Calculated properties

HSE gives Cs2Ca2PAs (I-4m2) a V/N of 36 Å³ per atom.
HSE gives rhombohedral NaBi₂TaO₆ (R3, rhombohedral) (R3 order with 100% unlike pairs) a V/N of 15 Å³ per atom.
GGA-PBEsol gives rhombohedral ordered AlSb₀.₅As₀.₅ (R3̄m, rhombohedral) a V/N of 27 Å³ per atom.
r2SCAN+D3(BJ) gives monoclinic InSb₂Se₄ (Cm, monoclinic) (Cm order) a V/N of 27 Å³ per atom.
r²SCAN gives trigonal ordered Cd₀.₅Hg₀.₅S₀.₅Se₀.₅ (P3m1, trigonal) (-1.6% biaxial strain in the (0001) plane) a V/N of 27 Å³ per atom.
r2SCAN+D3(BJ) gives LuHI2 (P63/mmc) a V/N of 25 Å³ per atom.
Experimentally, MoNi3 (Pmmn) has a volume of 11.90 Å³/atom (diffraction). r2SCAN+rVV10 predicts that orthorhombic MoNi₃ (Pmmn, orthorhombic) has a V/N of 11 Å³ per atom.
DFT-LDA gives hexagonal MnMoP₂ (P6₃/mmc, hexagonal) a V/N of 13 Å³ per atom.